HSE06 run on CdBaSbF (space group P4/nmm, no. 129) finished: theoretical energy band gap = 0.87 eV
G0W0 with spin-orbit coupling run on AsS2 (space group P21) finished: theoretical energy band gap = 2.36 eV
HSE06 run on Bi2O2S (space group Pnnm) finished: theoretical energy band gap = 1.58 eV
r2SCAN run on NaBa2N (space group R3m) finished: theoretical energy band gap = 0.00 eV
HSE06 run on Ti3Mn2O8 (space group Pmna, no. 53) finished: theoretical energy band gap = 3.60 eV
r²SCAN+rVV10 run on scandium iodide (space group R-3, no. 148) finished: theoretical energy band gap = 2.32 eV
r2SCAN run on Cu3Mn (space group Pm-3m, no. 221) finished: theoretical energy band gap = 0.00 eV
HSE06 run on Ca2Mg2As2O (space group I4/mmm) finished: theoretical energy band gap = 1.72 eV
HSE06 run on Al2ScF9 (space group P-3m1, no. 164) finished: theoretical energy band gap = 9.32 eV
r²SCAN+U run on Fe2Sr2O5 (space group Fmmm, no. 69) finished: theoretical energy band gap = 2.10 eV; vs lab value: Fe2Sr2O5 (Ima2): band gap = 2.0 eV (film, optical transmission edge)
r2SCAN run on Ru3MnSi8 (space group C2/m, no. 12) finished: theoretical energy band gap = 0.55 eV
r2SCAN run on Zr2ReIn (space group P4/mmm) finished: theoretical energy band gap = 0.00 eV
HSE06 run on Li2Cd3O4 (space group R-3m) finished: theoretical energy band gap = 1.94 eV
DD-RSH-CAM with spin-orbit coupling run on tricadmium silicate (space group P-43m, no. 215) finished: theoretical energy band gap = 2.65 eV
r²SCAN+rVV10 run on Sb2Se2S (space group R-3m, no. 166) finished: theoretical energy band gap = 0.12 eV; vs lab value: Sb2Se2S (alloy, Pnma): band gap = 1.25 eV (nanostructure, optical absorption)
HSE06 run on MnCa4O5 (space group I4/m, no. 87) finished: theoretical energy band gap = 4.39 eV